Q: What does r²SCAN+rVV10 give for Cs₂Mo₂O₇ (cesium dimolybdate) (C2/m, No. 12)?
A: The average net Bader charge per Cs atom is 0.91 e, the average net Bader charge per Mo atom is 2.68 e and the average net Bader charge per O atom is -1.02 e.

Task: estimate the r²SCAN result for Ca₂Ag₂In (P4/mbm, No. 127).
Answer: absorptive part of the interband relative permittivity at 0.5 eV 79, absorptive part of the interband relative permittivity at 0.75 eV 42, absorptive part of the interband relative permittivity at 1 eV 23, absorptive part of the interband relative permittivity at 1.25 eV 22, absorptive part of the interband relative permittivity at 1.5 eV 14 and absorptive part of the interband relative permittivity at 2 eV 11

Q: What does r²SCAN+rVV10 give for C₆H₅ClIN (P2₁2₁2₁, No. 19)?
A: The ⟨V_Bader⟩(C) is 10.5 Å^3, the ⟨V_Bader⟩(H) is 5.5 Å^3, the ⟨V_Bader⟩(N) is 15.8 Å^3, the ⟨V_Bader⟩(I) is 42.6 Å^3 and the ⟨V_Bader⟩(Cl) is 31.9 Å^3.

Q: What does r²SCAN+rVV10 give for C₆H₂₂N₄O₁₆P₄Zn₄ (P-1, No. 2)?
A: The occupation n_2p per C atom is 2.9, the mean energy of the filled carbon 2p states measured from the valence band edge is -5.26 eV, the occupation n_3p per P atom is 1.1, the mean energy of the filled phosphorus 3p states measured from the valence band edge is -4.88 eV, the occupation n_2p per O atom is 5.1 and the mean energy of the filled oxygen 2p states measured from the valence band edge is -2.67 eV.

Q: What does r²SCAN+U give for Co(SO4)2 (P1)?
A: The electron DOS mass mde is 11 m_0, the conduction band effective density of states Nc at 300 K is 9.7e+20 cm⁻³, the energy separation to the next conduction band of the same spin is 0.07 eV, the ΔE from CBM to opposite-spin CBM is 0.82 eV, the mh* is 21 m_0 and the DOS effective mass m*_DOS (holes) is 9.3 m_0.

Task: estimate the r²SCAN result for Ba₃SbO₆ (R-3, No. 148).
Answer: net magnetization 0.10 μB/atom

Q: What does r²SCAN give for IrCu₅Al₆ (Immm, No. 71)?
A: The formation enthalpy is -0.36 eV per atom.

Task: estimate the r²SCAN+U result for CaCu₃Fe₂Sb₂O₁₂ (Pn-3, No. 201).
Answer: convex hull distance ΔE_hull 9 meV per atom, crystal density 6.10 g/cc and energy of formation including the spin-orbit interaction -1.632 eV per atom

Q: What does r²SCAN give for SrIrIn6 (P4/mmm)?
A: The NN Ir–In separation is 2.77 angstrom, the shortest In–In distance is 2.79 angstrom and the NN Sr–In separation is 3.56 angstrom.

Q: What does r²SCAN give for YCuSnS3 (Pnma)?
A: The Vzz(Y) is 5.29 ×10²¹ V/m², the quadrupole asymmetry parameter for yttrium is 0.30, the Vzz(Cu) is -2.02 ×10²¹ V/m², the quadrupole asymmetry parameter for copper is 0.45, the modulus of the copper nuclear quadrupole coupling e²Qq/h is 10.8 MHz and the position of the highest-frequency peak in the copper NQR spectrum is 5.56 MHz.

Q: What does r²SCAN give for Ta₄Ru₅In (P4/mmm, No. 123)?
A: The magnetization is 0.11 T and the spin polarization at EF is 56 %.

Q: What does r²SCAN+rVV10 give for Na4Dy3ErSe8 (R-3m)?
A: The electron effective mass in the ab plane is 0.47 m_0 and the electron effective mass me* along the c direction is 0.69 m_0.

Q: What does r²SCAN give for ScRhP (P2₁/m, No. 11)?
A: The absorptive part of the interband relative permittivity at 0.5 eV is 41, the absorptive part of the interband relative permittivity at 0.75 eV is 22, the absorptive part of the interband relative permittivity at 1 eV is 19, the absorptive part of the interband relative permittivity at 1.25 eV is 13, the absorptive part of the interband relative permittivity at 1.5 eV is 12 and the absorptive part of the interband relative permittivity at 2 eV is 18.

Task: estimate the r²SCAN result for LaAg5Se4 (Immm).
Answer: ⟨V_Bader⟩(Ag) 22.3 Å^3, ⟨V_Bader⟩(La) 21.8 Å^3 and ⟨V_Bader⟩(Se) 27.7 Å^3

Q: What does r²SCAN give for RhCu₈Zn₆ (R-3, No. 148)?
A: The formation enthalpy is -0.06 eV per atom.

Q: What does r²SCAN give for Sc₆Sb₂TeSe₃ (C2/m, No. 12)?
A: The occupation n_5s per Te atom is 1.7, the occupied Te 5s band center relative to the Fermi level is -12.63 eV, the occupation n_5p per Te atom is 4.7, the occupied Te 5p band center relative to the Fermi level is -4.19 eV, the occupation n_4p per Se atom is 4.7 and the occupied Se 4p band center relative to the Fermi level is -5.23 eV.

Q: What does r²SCAN give for Sr₂Au₃Sb (Fmmm, No. 69)?
A: The NN Au–Sb separation is 2.74 angstrom, the shortest Au–Au distance is 2.75 angstrom and the NN Sr–Au separation is 3.36 angstrom.

Q: What does r²SCAN+U give for CeCr(AsO₄)₂ (P-3, No. 147)?
A: The average net Bader charge per Ce atom is 2.27 e, the average net Bader charge per Cr atom is 1.96 e, the average net Bader charge per As atom is 2.83 e and the average net Bader charge per O atom is -1.24 e.

Q: What does r²SCAN give for Ca₅Au₃ (I4/mcm, No. 140)?
A: The absorptive part of the interband relative permittivity at 3 eV is 1.8 and the absorptive part of the interband relative permittivity at 5 eV is 4.7.

Q: What does r²SCAN give for Cs₂Co₃S₄ (Ibam, No. 72)?
A: The ⟨V_Bader⟩(Cs) is 34.2 Å^3, the ⟨V_Bader⟩(Co) is 12.8 Å^3 and the ⟨V_Bader⟩(S) is 28.5 Å^3.

Experiment gives ZnFe2O4 (spinel, Fd-3m) a smallest direct gap of 2.3 eV (optical).
Q: What does r²SCAN+U give for ZnFe₂O₄ (zinc ferrite) (P3m1, No. 156)?
A: The calculated min. direct gap is 1.78 eV.

Task: estimate the r²SCAN+U result for LiFeV(PO₄)₂(OH)₂ (P1, No. 1).
Answer: TN 37 K, mean-field transition temperature TMF 75 K, paramagnetic Curie–Weiss temperature -50 K, width of the magnon spectrum 34 meV, maximum magnon velocity v_max 4.2 km/s and slowest magnon speed 1.1 km/s

Q: What does r²SCAN give for MoMn₄Al (F-43m, No. 216)?
A: The volume-normalised absorption cross-section of a small spherical particle in water over 400–700 nm is 10 μm²/μm³ and the volume-normalised absorption cross-section of a small spherical particle in water over 700–1350 nm is 3.9 μm²/μm³.

Task: estimate the r²SCAN result for Au4Ga2Bi3 (C2/m) (remark: metallic, and in good metals electrons carry most of the heat).
Answer: ratio of bulk to shear moduli (K/G) 4.38, longitudinal sound velocity vL 2.67 km/s, transverse acoustic velocity 1.12 km/s, Debye velocity 1.26 km/s, Debye temperature 133 K and κL,min 0.34 W/mK

Q: What does r²SCAN+rVV10 give for CaZrCl₆ (C2/m, No. 12)?
A: The hole mass 8° off [10−1] is 2.2 m_0, the hole mass 7° off [101] is 5.2 m_0 and the b-axis hole effective mass is 9.1 m_0.

Task: estimate the r²SCAN result for Cr₄Rh₇Pt (P-1, No. 2).
Answer: D(EF) with spin-orbit interaction 0.85 per eV per atom and cohesive energy per atom with spin-orbit coupling (SOC) 4.78 eV per atom

Task: estimate the r²SCAN result for Bi2MgInO6 (R3).
Answer: net μ_spin (SOC) 1.00 μB per formula unit

Q: What does r²SCAN give for Na₃Sr₂PdO₆ (C2/m, No. 12)?
A: The formation enthalpy is -1.73 eV per atom.

Task: estimate the r²SCAN+rVV10 result for IrTe₃ (P2₁/c, No. 14).
Answer: ⟨V_Bader⟩(Ir) 20.0 Å^3 and ⟨V_Bader⟩(Te) 30.6 Å^3

When La2Ni3 (Cmce) is measured, the volume is 19.68 Å³/atom (diffraction).
Task: estimate the r²SCAN result for La₂Ni₃ (Cmcm, No. 63).
Answer: V/N 20.6 A^3/atom

Task: estimate the r²SCAN+rVV10 result for FrCuPuSe₃ (Cmcm, No. 63).
Answer: convex hull distance ΔE_hull 0.0 meV per atom, crystal density 7.20 g/cc and energy of formation including the spin-orbit interaction -1.362 eV per atom

Task: estimate the r²SCAN result for Ho2(CO3)3 (I213).
Answer: me* 4.90 m_0